Calculated properties

* Heusler Co₂MnSi: LAK mean atomic volume 11 Å3/atom; vs experimental value: volume 11.09 Å³/atom (diffraction)
* collinsite (Ca₂MgH₄P₂O₁₀), -1% equibiaxial strain in (001): DFT-PBEsol mean atomic volume 10 Å3/atom; vs experimental value: unstrained Ca2MgH4P2O10 (P-1): volume 9.77 Å³/atom (diffraction)
* ordered InP₀.₅As₀.₅ in Cm: DFT-PBE mean atomic volume 28 Å3/atom
* Sc2NbVAl4Sb4 in C222, -1.6% biaxial strain in the (010) plane: MACE-MPA-0 (machine-learned potential) mean atomic volume 19 Å3/atom
* K₃MoF₆ in Fm3̄m: MACE-MPA-0 (machine-learned potential) mean atomic volume 20 Å3/atom
* MoRu₃ in P6₃/mmc, -1.5% equibiaxial strain in (0001): DFT-r2SCAN mean atomic volume 14 Å3/atom
* Mo2Ru2CP3 in P3m1, +1.5% biaxial strain in the (0001) plane: PET-MAD-S 1.6 (machine-learned potential) mean atomic volume 13 Å3/atom
* ordered W₀.₂₅Mo₀.₇₅ in P2/m, +4.5% uniaxial strain parallel to [100]: DFT-PBE mean atomic volume 16 Å3/atom
* BaSrV2S6 in P-6m2: SevenNet-l3i5 (machine-learned potential) mean atomic volume 22 Å3/atom
* YGe2 in P6/mmm: DFT (LDA) mean atomic volume 20 Å3/atom
* Al₆Se₇ in P2₁/m: DFT-PBE mean atomic volume 22 Å3/atom
* 4H-ZnS, +1.6% equibiaxial strain in (0001): PET-MAD-S 1.6 (machine-learned potential) mean atomic volume 20 Å3/atom; vs experimental value: unstrained ZnS (4-layer polytype, P63mc): volume 19.81 Å³/atom (diffraction)
* TiAl₃ in Pmm2: DFT (LDA) mean atomic volume 15 Å3/atom
* CuAl2-type Ta2Ni in I4/mcm: EAM (force field) mean atomic volume 15 Å3/atom; vs experimental value: volume 15.69 Å³/atom (diffraction)
* Sr₂ScNbO₆ in Amm2: DFT (LDA) mean atomic volume 13 Å3/atom
* HfO₂ in P4₂/nmc, -1.2% equibiaxial strain in (001): MACE-MPA-0 (machine-learned potential) mean atomic volume 11 Å3/atom; vs experimental value: unstrained HfO2 (P21/c): volume 11.53 Å³/atom (diffraction)
* SnPt2MoS8 in Cm: rVV10 mean atomic volume 21 Å3/atom
* Nb2MnFe3Si3 in Ima2: DFT-PBE mean atomic volume 13 Å3/atom
* spinel MgRh₂O₄, -3% uniaxial strain parallel to [001]: DFT-PBEsol mean atomic volume 11 Å3/atom; vs experimental value: unstrained MgRh2O4 (Fd-3m): volume 11.08 Å³/atom (diffraction)
* Pd2Ge in Pnma: DFT-PBE mean atomic volume 16 Å3/atom
* SO₂ in P4₃2₁2: PET-OMAD-S (machine-learned potential) mean atomic volume 21 Å3/atom; vs experimental value: SO2 (Aea2): volume 18.45 Å³/atom (143 K, diffraction)
* cubic K₂TeCl₆ in Fm3̄m: DFT-r2SCAN mean atomic volume 29 Å3/atom; vs experimental value: volume 28.96 Å³/atom (diffraction)
* Ruddlesden–Popper Na₂La₂Ti₃O₁₀, under 2 GPa: DFT-PBEsol mean atomic volume 12 Å3/atom; vs experimental value: Na2La2Ti3O10 (I4/mmm) at ambient pressure: volume 12.36 Å³/atom (diffraction)
* NaAgTe in P4/nmm: DFT (LDA) mean atomic volume 24 Å3/atom
* ordered Ta₀.₅Nb₀.₅Co₃ in P6̄m2: DFT (LDA) mean atomic volume 11 Å3/atom
* Na₂TaBiO₆ in P4/mmm: DFT-PBEsol mean atomic volume 14 Å3/atom
* Co2CuAl2 in R-3m: DFT-PBE mean atomic volume 13 Å3/atom
* delta-MoN in P6₃mc: DFT-r2SCAN mean atomic volume 10 Å3/atom; vs experimental value: volume 10.01 Å³/atom (diffraction)
* Cu in Fm-3m, at 9 GPa: PET-OMAD-S (machine-learned potential) mean atomic volume 11 Å3/atom; vs experimental value: Cu (Fm-3m) at ambient pressure: volume 11.60 Å³/atom (diffraction)
* ordered Ge₁.₅Si₁.₅N₄ in Cc, +1.5% equibiaxial strain in (001): MACE-MPA-0 (machine-learned potential) mean atomic volume 12 Å3/atom
* fluorite CaF₂, +0.75% uniaxial strain parallel to [110]: PET-OMAD-S (machine-learned potential) mean atomic volume 13 Å3/atom; vs experimental value: unstrained CaF2 (Fm-3m): volume 13.59 Å³/atom (diffraction)
* Zr₄Pt₃NiGe₄ in R3m: DFT-r2SCAN mean atomic volume 19 Å3/atom